Simulation summary

SCAN0 gives trigonal Ca₃HfMn₂O₉ [P3̄m1] a calculated band gap of 4.49 eV.

DFT-HSE06 gives orthorhombic trilead tetraoxide [Pbam] a calculated band gap of 2.04 eV. As measured, Pb3O4 (red lead, P42/mbc) has a band gap of 2.14 eV.

DFT-PBEsol predicts that BaIrCu2 [R-3m] (on the lattice of BaNiCu2) has a calculated band gap of 0.00 eV.

AM05 predicts that Ba2Pt3CuSn4 [P-4m2] has a calculated band gap of 0.00 eV.

DFT-HSE06 gives tetragonal Ta₂Pb [I4/mmm] a calculated band gap of 0.00 eV.

GW (G0W0@r²SCAN) predicts that caesium silver bismuth chloride double perovskite [Fm3̄m] (-1.5% (001) biaxial strain) has a calculated band gap of 3.38 eV. As measured, unstrained Cs2AgBiCl6 (double perovskite, Fm-3m) has a band gap of 2.77 eV.

B3LYP predicts that monoclinic ordered Hf₀.₇₅Zr₀.₂₅O₂ [Cc] has a calculated band gap of 5.23 eV.

DFT-r2SCAN predicts that tetragonal Cs₄WO₅ [I4] has a calculated band gap of 3.56 eV.

PBEsol+DMFT predicts that trigonal NbIrCuAl₅ [P3m1] has a calculated band gap of 0.00 eV.

DFT-HSE06 predicts that tetragonal Fr₂CuCl₅ [P4/mmm] (-1.5% (001) biaxial strain) has a calculated band gap of 0.00 eV.

DFT-HSE06 predicts that rhombohedral CsScS₂ [R3̄m] has a calculated band gap of 2.64 eV.

DFT-PBEsol gives rhombohedral MnIr₂Al₄ [R3̄m] a calculated band gap of 0.00 eV.

DFT-r2SCAN predicts that hexagonal Hf₃C₂Sb [P6₃/mmc] (-0.75% (0001) biaxial strain) has a calculated band gap of 0.00 eV.

r²SCANh gives C6H6S6 [P21/c] (+0.8% uniaxial strain along [010]) a calculated band gap of 3.38 eV.

DFT-HSE06 gives rhombohedral HfSn₂S₃Se₃ [R3] a calculated band gap of 1.13 eV.

HSE06+D3(BJ) predicts that triclinic niobium(V) iodide [P1̄] has a calculated band gap of 1.35 eV. In experiments on NbI5 (phase not stated), the band gap is 1.0 eV.

DFT-PBEsol gives orthorhombic Nb₃Zr₂W₃ [Immm] (keeping the Nb₃V₂W₃ lattice) a calculated band gap of 0.00 eV.

mBEEF predicts that triclinic ordered Cd₀.₅Hg₀.₅Te₀.₇₅S₀.₂₅ [P1] has a calculated band gap of 0.29 eV.

DFT-HSE06 predicts that rutile tungsten(IV) oxide [P4₂/mnm] (at p = 1.5 GPa) has a calculated band gap of 0.00 eV.

r²SCANh predicts that ilmenite nickel titanium trioxide [R3̄] (at p = 8 GPa) has a calculated band gap of 3.39 eV.

TASK predicts that NaScTe2 [R-3m] has a calculated band gap of 1.40 eV. As measured, it has a band gap of 1.2 eV (powder, optical absorption).

PBEsol+D3 predicts that monoclinic Sr₂LuInTe₄ [P2/m] has a calculated band gap of 0.00 eV.

DFT-HSE06 predicts that tetragonal cadmium orthosilicate [I4/mmm] has a calculated band gap of 2.04 eV.

DFT-PBEsol predicts that trigonal MgPd₃Cu₂ [P3̄m1] has a calculated band gap of 0.00 eV.

HSE03 predicts that rhombohedral PdCu₂Cd₂ [R3̄m] has a calculated band gap of 0.00 eV.

DFT-HSE06 predicts that trigonal ordered In₀.₅Al₀.₅P [P3m1] (keeping the InAlAs₂ lattice) has a calculated band gap of 1.76 eV. In experiments on In0.5Al0.5P (alloy, F-43m), the smallest direct gap is 2.69 eV (film, 5 K).

DFT-r2SCAN gives monoclinic AgOF [C2/m] a calculated band gap of 0.00 eV.

MN15 predicts that LiBa4TaNb2O12 [I4/mmm] has a calculated band gap of 5.94 eV.

DFT-HSE06 gives tetragonal cesium tribromocuprate(II) [I4/mmm] (+2.4% [001] uniaxial strain, lateral dimensions fixed) a calculated band gap of 0.76 eV. As measured, unstrained CsCuBr3 (orthorhombic, face-sharing octahedral dimers, C2221) has a band gap of 1.8 eV (powder, 300 K, diffuse reflectance UV-Vis).

TPSSh gives hexachlorobenzene (perchlorobenzene) a calculated band gap of 4.17 eV.

DFT-HSE06 predicts that orthorhombic ordered Ba₀.₂₅Sr₀.₇₅Se₀.₂₅Te₀.₇₅ [Amm2] has a calculated band gap of 2.45 eV.

SCAN gives HfNiGa [P-62m] (+2% uniaxial strain along [0001]) a calculated band gap of 0.00 eV.